DFT results

DFT-HSE06 run on palladium(II) sulfate [C2/c], H substitutional on O (HO) (site 2 of 2), 1/32 substitution (remark: doubtful) finished: computed maximum gap around the Fermi energy = 2.194 eV
mBEEF run on Sn2Ge2SeTe3 [R3m], Li substituting for Ge (next to 3 Se and 3 Te), 1 in 8 finished: computed maximum gap around the Fermi energy = 0.263 eV, computed energy separation between the highest filled and lowest empty states = 0.000 eV
DFT-HSE06 run on MnKSbI6 [P312], neutral K interstitial (K_i), 27-atom supercell (remark: doubtful: the moment doesn't fit the electron count, so bands are partly filled on this k-mesh) finished: computed maximum gap around the Fermi energy = 2.827 eV, computed energy separation between the highest filled and lowest empty states = 0.000 eV, net spin magnetisation per cell = 14.75 Bohr magnetons, maximum local spin moment = 4.641 Bohr magnetons
CAM-B3LYP run on Zn3Mg5O8 [R-3m], Cu substitutional on Mg (CuMg) (site 2 of 3), Cu doping level: 20% finished: computed maximum gap around the Fermi energy = 6.670 eV, computed energy separation between the highest filled and lowest empty states = 6.670 eV, net spin magnetisation per cell = 1 Bohr magnetons, maximum local spin moment = 0.742 Bohr magnetons
DFT-HSE06 run on antiperovskite SnCa3O [Pm-3m] finished: computed maximum gap around the Fermi energy = 0.404 eV, computed energy separation between the highest filled and lowest empty states = 0.404 eV
DD-RSH-CAM run on CdK2AsH [P21/m], neutral H-site vacancy (VH), 30-atom supercell finished: computed maximum gap around the Fermi energy = 1.078 eV, computed energy separation between the highest filled and lowest empty states = 1.078 eV, net spin magnetisation per cell = 1 Bohr magnetons
DFT-PBEsol run on magnesium heptaboride [Imma] finished: computed maximum gap around the Fermi energy = 1.406 eV, computed energy separation between the highest filled and lowest empty states = 1.406 eV [observed: band gap 1.9 eV (single crystal, UV-vis spectroscopy)]
DFT-HSE06 run on Mg6S5Se [C2/m], P substitutional on S (PS) (site 2 of 3), 1/20 substitution finished: computed maximum gap around the Fermi energy = 1.953 eV, computed energy separation between the highest filled and lowest empty states = 0.837 eV, net spin magnetisation per cell = 1 Bohr magnetons, maximum local spin moment = 0.467 Bohr magnetons
LC-ωPBE run on chalcopyrite CuInS2 [I-42d], Bi substituting for In, 1 in 8 finished: computed maximum gap around the Fermi energy = 5.709 eV, computed energy separation between the highest filled and lowest empty states = 5.709 eV [observed: undoped CuInS2 (chalcopyrite, I-42d): band gap 1.53 eV (single crystal, 300 K, spectroscopic ellipsometry)]
DFT (LDA) run on ilmenite-type zinc metagermanate [R-3], Sn substitutional on Zn (SnZn), 1/8 substitution finished: computed maximum gap around the Fermi energy = 1.551 eV, computed energy separation between the highest filled and lowest empty states = 0.999 eV
DFT-r2SCAN run on Cd2MgS2Te [P3m1], I substitutional on S (IS) (next to 1 Cd and 3 Mg), 1/18 substitution finished: computed maximum gap around the Fermi energy = 0.652 eV, computed energy separation between the highest filled and lowest empty states = 0.000 eV
DFT (LDA) run on NaYO2 [C2/c], neutral H interstitial, 32-atom cell finished: computed maximum gap around the Fermi energy = 3.531 eV, computed energy separation between the highest filled and lowest empty states = 0.000 eV
DFT-HSE06 run on CuIrGeS4 [Imma] finished: computed maximum gap around the Fermi energy = 1.502 eV, computed energy separation between the highest filled and lowest empty states = 1.502 eV
DFT-HSE06 run on Mn3Rb2S4 [Ibam] (remark: not the ground state) finished: computed maximum gap around the Fermi energy = 2.505 eV, computed energy separation between the highest filled and lowest empty states = 2.505 eV, maximum local spin moment = 4.483 Bohr magnetons
DFT-HSE06 run on nickel tetrafluoride [P-1], O substitutional on F (OF) (3-fold site), 1/28 substitution (remark: doubtful) finished: computed maximum gap around the Fermi energy = 2.879 eV
B3PW91 run on Sn2Pb3S3Se2 [Cm] (remark: doubtful) finished: computed maximum gap around the Fermi energy = 0.785 eV, computed energy separation between the highest filled and lowest empty states = 0.785 eV
DFT-PBEsol run on Cd4Mg3S6Se [Cm], Cl substitutional on S (ClS) (site 2 of 6), 1/12 substitution (remark: doubtful: it relaxed to a cell whose proportions differ from the given one's by over 8%) finished: computed maximum gap around the Fermi energy = 1.296 eV, computed energy separation between the highest filled and lowest empty states = 0.000 eV
DFT-HSE06 run on SrRuAlO6 [P312], neutral O vacancy, 27-atom cell finished: computed maximum gap around the Fermi energy = 0.599 eV, computed energy separation between the highest filled and lowest empty states = 0.599 eV, net spin magnetisation per cell = 5 Bohr magnetons, maximum local spin moment = 1.145 Bohr magnetons
DFT (LDA) run on cobalt phosphosulfide [P213], As substitutional on S (AsS), 1/8 substitution finished: computed maximum gap around the Fermi energy = 0.862 eV, computed energy separation between the highest filled and lowest empty states = 0.000 eV [observed: undoped CoPS (pyrite-type derivative, tetragonal): band gap 0.4 eV (298 K)]
DFT-HSE06 run on cubic perovskite strontium metasilicate, Zn substitutional on Si (ZnSi), 1/8 substitution (remark: doubtful: the moment doesn't fit the electron count, so bands are partly filled on this k-mesh) finished: computed maximum gap around the Fermi energy = 5.045 eV, computed energy separation between the highest filled and lowest empty states = 0.000 eV, net spin magnetisation per cell = 0.500 Bohr magnetons, maximum local spin moment = 0.064 Bohr magnetons
DFT-r2SCAN run on CaTi2O4-type iron(II) chromite finished: computed maximum gap around the Fermi energy = 1.385 eV [observed: FeCr2O4 (Fddd): band gap 2.5 eV (single crystal, 10 K, optical conductivity onset from reflectivity)]
HSE06+D3(BJ) run on Mo2W3S7Se3 [Cm], N substitutional on S (NS) (site 5 of 7), 1/14 substitution finished: computed maximum gap around the Fermi energy = 0.858 eV, computed energy separation between the highest filled and lowest empty states = 0.000 eV
DFT (LDA) run on HfAl6MgN8 [C2/m], In substitutional on Al (InAl) (site 1 of 3), 1/12 substitution finished: computed maximum gap around the Fermi energy = 1.379 eV, computed energy separation between the highest filled and lowest empty states = 1.379 eV
r²SCANh run on orthorhombic calcium titanium oxide, Cu substitutional on Ca (CuCa), 1/8 substitution (remark: doubtful) finished: computed maximum gap around the Fermi energy = 2.483 eV [observed: undoped CaTiO3 (orthorhombic perovskite, Pnma): band gap 3.5 eV]